Computed values

According to PBEsol, La4NdRu4As2P2O6 (space group I4/mmm) has an elastic shear modulus of 47 GPa and a Young's modulus of elasticity of 120 GPa.

At the r²SCAN level, the LiInGa₂(0 0 1) surface (space group No. 123) shows a surface energy σ of 0.65 J m⁻².

At the r²SCAN level, magnesium silicon nitride (space group No. 115) shows a calculated minimum direct band gap of 3.92 eV. In experiments on MgSiN2 (Pna21), the smallest direct gap is 6.35 eV (film, optical transmittance).

At the PBEsol level, cubic BZO shows a volume per atom of 14.6 Å³/atom. Experimentally, BaZrO3 (Pm-3m) has a volume of 14.73 Å³/atom (diffraction).

According to r2SCAN, from the Fermi surface, Lu₃ZrN₄ (space group No. 194) has an average unscreened plasma frequency of 0.45 eV.

At the HSE06 level, barium iodide (space group No. 225) shows a calculated minimum direct band gap of 4.51 eV.

At the r²SCAN level, LiNiGa (space group No. 164) shows a volume per atom of 12.1 Å³/atom.

At the HSE06 level, K₂Tl₂Al₃Si₃O₁₂Cl (space group No. 195) (temperature: 300) shows a c-axis lattice thermal conductivity at 300 K from the Boltzmann transport equation with HSE06 of 1.44 W/(m·K).